MoS₂Te₂W (P-6m2), -1.5% biaxial strain in the (0001) plane / PBE+D3(BJ) (remark: without LO-TO splitting) / highest-frequency Γ mode without LO–TO splitting: 412 cm^-1
magnesium cadmium zinc oxide (MgCdZnO₃) (Cm) / SevenNet-l3i5 (machine-learned potential) (remark: without LO-TO splitting) / highest-frequency Γ mode without LO–TO splitting: 541 cm^-1
gamma-Si3N4 (Fd-3m) / PBEsol (remark: without LO-TO splitting) / highest-frequency Γ mode without LO–TO splitting: 954 cm^-1; vs experimental value: Si3N4 (P63/m): highest zone-centre phonon = 1047 cm⁻¹ (Raman)
tetragonal yttrium oxide chloride / LDA (remark: without LO-TO splitting) / highest-frequency Γ mode without LO–TO splitting: 536 cm^-1
AlAsInP (P3m1), +4.5% uniaxial strain along [11-20] / PBE (remark: without LO-TO splitting) / highest-frequency Γ mode without LO–TO splitting: 361 cm^-1
MnFe intermetallic (P4/mmm) / CHGNet 0.3.0 (machine-learned potential) (remark: without LO-TO splitting) / highest-frequency Γ mode without LO–TO splitting: 161 cm^-1
wurtzite aluminium nitride (P6₃mc), +2% biaxial strain in the (0001) plane, other dimensions held / PBE (remark: without LO-TO splitting) / highest-frequency Γ mode without LO–TO splitting: 682 cm^-1; vs experimental value: AlN (F-43m): highest zone-centre phonon = 646 cm⁻¹ (film, infrared spectroscopic ellipsometry)
hafnium tungsten silicide (HfWSi) (F-43m) / MACE-MPA-0 (machine-learned potential) (remark: without LO-TO splitting) / highest-frequency Γ mode without LO–TO splitting: 238 cm^-1